First-principles data

| crystal | space group | system | method | remark | result | measured |
|---|---|---|---|---|---|---|
| MgTiNi4 | F-43m | - | rMS-RPBEl | - | V/N 12.5 Å^3/atom | - |
| GeP | P-3m1 | in the SiP lattice | TASK | - | theoretical Eg 0.00 eV | unstrained GeP (C2/m): band gap 0.9 eV |
| rock-salt NaBr | Fm-3m | at 3 GPa | GW (G₀W₀@PBEsol) | - | theoretical Eg^dir 7.032 eV | NaBr (Fm-3m) at ambient pressure: band gap 7.4 eV |
| ordered Sc0.5Ga0.25Al0.25N | C2/m | at 2 GPa | MS0 | - | V/N 10.1 Å^3/atom | - |
| Si3Ge2Sn | I-4m2 | +1.2% [001] uniaxial strain | DFT-HSE06 | - | theoretical Eg 0.80 eV | - |
| VMoS4 | Amm2 | in the WMoS4 lattice | rVV10 | without LO-TO splitting | highest Γ-point phonon frequency 400 1/cm | - |
| ordered KMg0.5Cd0.5Sb | P-4m2 | - | LDA (VWN) | - | theoretical Eg 0.32 eV | - |
| TiV3CN3 | Pm-3m | - | SevenNet-l3i5 (machine-learned potential) | - | V/N 8.9 Å^3/atom | - |
| HfZrS2Te2 | Cm | +1% biaxial strain in the (100) plane | r2SCAN+D3(BJ) | without LO-TO splitting | highest Γ-point phonon frequency 303 1/cm | - |
| BaMgAu2Al2 | P-3m1 | - | DFT-PBEsol | - | compression modulus 65 GPa | - |
| Li2CuRh3S6 | R-3 | - | SCAN | doubtful: it includes the strain energy of another functional's geometry | LiRhS2–CuRhS2 mixing energy (P-3m1 endmembers as reference) 1.984 meV atom⁻¹ | - |
| Mg2RhAu4 | I4/mmm | - | DFT-r2SCAN | - | theoretical Eg 0.00 eV | - |
| WMoRh2 | I4/mmm | - | PET-OMAD-S (machine-learned potential) | - | compression modulus 266 GPa | - |
| TiNi2Pt2 | C2/m | - | DFT-r2SCAN | - | average DOS within approximately ±0.4 eV of the Fermi level 1.175 states/eV per atom; highest Gamma-point phonon wavenumber of the calculated cell 233.7 1/cm; TiNi4–TiPt4 mixing energy (I4/m endmembers as reference) -69.56 meV atom⁻¹ | - |
| InGaTe3 | Cmc21 | +1.5% uniaxial strain along [100] | PET-MAD-S 1.6+D3(BJ) (machine-learned potential) | - | V/N 31.9 Å^3/atom | - |
| ordered In0.5Al0.5GaO3 | Cm | - | DFT-HSE06 | - | theoretical Eg 4.07 eV | - |